Calculated properties

compound	symmetry	system	theory	energy above the Pourbaix hull at pH = 13 and E = 1.23 V [eV atom⁻¹]	fraction of non-O, non-H atoms dissolved or released as gas at pH 13 and 1.23 V [%]	volume ratio of oxygen-containing solid products to the parent phase at pH 13 and 1.23 V
monoclinic Mn5O10H2	Cm	pH: 13	a Pourbaix diagram (r²SCAN+U, with tabulated energies of ions and oxides)	0.02	0.0	0.9
CoMnO3(OH)	P21	pH: 13	a Pourbaix diagram (r²SCAN+U, with tabulated energies of ions and oxides)	0.03	0.0	0.9